Crystal, Space group, Case, Theory, Result, lab value
Ta4Pd, Fmmm, interstitial O atom, r2SCAN, binding energy of one added O atom 4.16 eV; volume that one added O atom takes up 4.7 Å³; change of the cell's net moment with one O atom added 0.00 μB, -
In4GaAs5, I-4, -, r2SCAN+rVV10, shear modulus 32 GPa; Young's modulus 81 GPa, -
Ca3Al3Ge2TaO14, P321, -, HSE06, calculated least direct gap 6.13 eV; calculated band gap with spin-orbit coupling 6.03 eV; density 4.42 g/cm³; energy above competing phases 26 meV/atom, -
Pd2GeSi, P2_1/m, (11-1) surface plane, r2SCAN, work function 4.7 eV, -
ZrTaSi, I4/mmm, -, r2SCAN, magnetic moment 0.0 μB per atom, -
Ba2V2O7, P-1, -, HSE06, calculated band gap 5.2 eV, "band gap = 3.09 eV (powder, UV-visible absorption edge)"
Zn4In2O7, P6_3/mmc, -, r2SCAN, binding energy of a hydrogen-like donor 19.7 meV; orbital radius of a hydrogen-like donor 28.1 Å; static permittivity that screens a point charge 13.0, -
BiAuSe2, P2/m, -, r2SCAN+rVV10, formation energy -0.2 eV per atom, -
Ta5IrGa2, I4/mcm, -, r2SCAN, magnetic moment 0.0 μB per atom, -
TaO2F, P4/mmm, -, r2SCAN, density 6.45 g/cm³; energy above competing phases 32 meV/atom; cohesive energy 6.88 eV/atom, -
TiNbIrPtB5, P-3m1, no spin, r2SCAN, volume 10 Å³ per atom, -
Ti6MnCu4Cd2, I4/mmm, -, r2SCAN, volume 15 Å³ per atom, -